Simulation summary

According to PBE, GaP (gallium phosphide) has a volume of 20.9 Å³ per atom. In experiments on it, the volume is 20.24 Å³/atom (diffraction).
According to LDA, a sheet of CrPCl has a largest spin moment on one atom of 2.162 μB.
At the PET-OMAD-S (machine-learned potential) level, hexagonal Ag₃Au₃InSn (P6̄m2) (1:1 superlattice) shows a bulk modulus of 106 GPa.
According to rev-vdW-DF2, NbW2CrAs2 (P4mm) has a density of states within about 0.4 eV of the Fermi level of 0.607 states/eV per atom.
According to PBEsol, AuCuSn2 (Pmma) has a density of states within about 0.4 eV of the Fermi level of 0.351 states/eV per atom.
According to HSE06@PBE, a sheet of InS (indium monosulfide) (two monolayers in the same orientation, sulfur above indium) has a calculated band gap of 2.13 eV.
At the LDA level, tetragonal ZrNbC₂ (P4/mmm) shows a density of states within about 0.4 eV of the Fermi level of 0.303 states/eV per atom.
According to PBEsol, tetragonal ordered Ga₀.₅Al₀.₅As₀.₅P₀.₅ (P4̄m2) (4:4 superlattice) has a hole mass (harmonic mean over directions) of 0.243 m_e.
According to PBE, antiperovskite ZnCCo₃ has a density of states within about 0.4 eV of the Fermi level of 0.928 states/eV per atom, a spin polarisation near the Fermi level of -28.72 % and a largest spin moment on one atom of 0.397 μB.
According to PBE, tetragonal ordered Sc₀.₅Al₀.₅N (P4/mmm) has a density of 4.066 g/cm³, a mean distance to the nearest neighbour of 2.166 Å, a lattice constant a of 3.063 Å, a lattice constant c of 4.351 Å and a mean distance from Al to its 6 nearest neighbours of 2.169 Å.
At the PBEsol level, In2Ga2Sb3As (Cm) (1 + 1 superlattice) (remark: doubtful: it includes the strain energy of another functional's geometry) shows a formation energy of -0.09 eV per atom.
At the PBE level, trigonal ordered Pb₂CSn₀.₅Ge₀.₅ (P3m1) (2:2 superlattice) shows a volume of 25.7 Å³ per atom.